## Y3LuO6 in P3m1, trigonal, in the La3LuO6 lattice
HSE results
average nearest-neighbor distance: 2.365 Å
mean radius of the first coordination shell around the yttrium site: 2.437 Å

## Ir5Tl in Cmmm, orthorhombic
HSE results
remark: without LO-TO splitting
top zone-centre optical mode: 193 cm^-1

## CaN2Cl2 in C2/m, +0.8% biaxial strain in the (001) plane
GW (G0W0@PBEsol) results
theoretical energy gap: 9.5 eV

## BaMgPt2Si in I-4m2, tetragonal
PET-MAD-S 1.6 (machine-learned potential) results
c44: 39.49 GPa
Voigt-Reuss-Hill Poisson ratio ν_VRH: 0.330
polycrystalline longitudinal elastic wave velocity v_l: 3.693 km/s
polycrystalline transverse sound velocity: 1.859 km/s
Θ_D (elastic): 224.8 K

## Sr4AsBiO in I4mm
DFT-LDA results
remark: doubtful: it includes the strain energy of another functional's geometry
E_form: -1.7 eV atom⁻¹

## germania in Pna2_1, orthorhombic
PET-OMAD-S (machine-learned potential) results
average volume per atom: 16 A^3/atom
experiment: GeO2 (P42/mnm): volume 9.23 Å³/atom (diffraction)

## Au2HgGeS2Se2 in C2, monoclinic
GGA-PBEsol results
bulk modulus B_0: 18 GPa

## KNa2CuO2 in I4/mmm, tetragonal
LC-ωPBE results
theoretical energy gap: 8.5 eV

## V4AlSnC2 in P-6m2, hexagonal
r2SCAN+SOC results
electronic DOS in a window of about ±0.2 eV centered on the Fermi energy: 0.560 states/eV per atom

## Hg4CdSe4Te in Imm2, orthorhombic
r²SCAN results
average volume per atom: 31 A^3/atom

## Sr3Ti2SnO9 in P-3m1, trigonal
HSE results
E_form: -2.9 eV atom⁻¹

## strontium yttrium niobate in C2/m, monoclinic
HSE results
theoretical E_g^dir: 4.920 eV
experiment: Sr2YNbO6 (P21/c): band gap 3.9 eV (powder, diffuse reflectance)

## Ca2PCl in R-3m, rhombohedral
PET-OMAD-S (machine-learned potential) results
average volume per atom: 25 A^3/atom

## GeSi3C4 in P-4m2, -3% uniaxial strain along [001]
r²SCAN results
E_strained − E_unstrained: 9.626 meV atom⁻¹
stress along the uniaxial loading direction (positive for tension): -9.334 GPa

## InGa3AlP5 in R3m, rhombohedral
PET-OMAD-S (machine-learned potential) results
bulk modulus B_0: 75 GPa

## VRh3 in P63/mmc
r²SCAN results
average volume per atom: 13 A^3/atom
experiment: VRh3 (Pm-3m): volume 13.55 Å³/atom (diffraction)

## ZrIr2Zn in P4/mmm, tetragonal, (110)-plane biaxial strain: +1.5%
vdW-DF3-opt1 results
electronic DOS in a window of about ±0.2 eV centered on the Fermi energy: 0.237 states/eV per atom
average v_F: 5.733 10⁵ m/s
E_strained − E_unstrained: 8.683 meV atom⁻¹
average of the two in-plane principal stresses (tension taken as positive): 6.061 GPa

## In5Al2As4Sb3 in R3m
r2SCAN+D3(BJ) results
E_form: -0.3 eV atom⁻¹

## In2GaAsPSb in Cm, monoclinic
GGA-PBEsol results
Θ_D (elastic): 258.6 K

## NaGeP in P3m1, trigonal
PET-MAD-S 1.6+D3(BJ) (machine-learned potential) results
min. optical phonon freq. at Γ (imag. as negative): 120.7 cm^-1
lattice thermal conductivity at 300 K, averaged over x, y and z: 7.300 W m⁻¹ K⁻¹
in-plane (⊥ c) lattice thermal conductivity at 300 K: 9.363 W m⁻¹ K⁻¹
c-axis lattice thermal conductivity at 300 K: 3.173 W m⁻¹ K⁻¹
isotropic average of the lattice thermal conductivity tensor at 300 K in the absence of isotopic disorder: 7.760 W m⁻¹ K⁻¹

## Na3AuC4N4 in R3c
evGW@r2SCAN results
theoretical energy gap: 7.8 eV

## AlGa3S4 in C2, monoclinic
DFT-LDA results
E_form: -0.7 eV atom⁻¹

## AgZn2AlS4 in I-42m, tetragonal
PET-MAD-S 1.6 (machine-learned potential) results
remark: without LO-TO splitting
top zone-centre optical mode: 436 cm^-1

## Ti3Mo2 in R-3m, rhombohedral, (0001)-plane biaxial strain: +2%
r²SCAN results
average volume per atom: 17 A^3/atom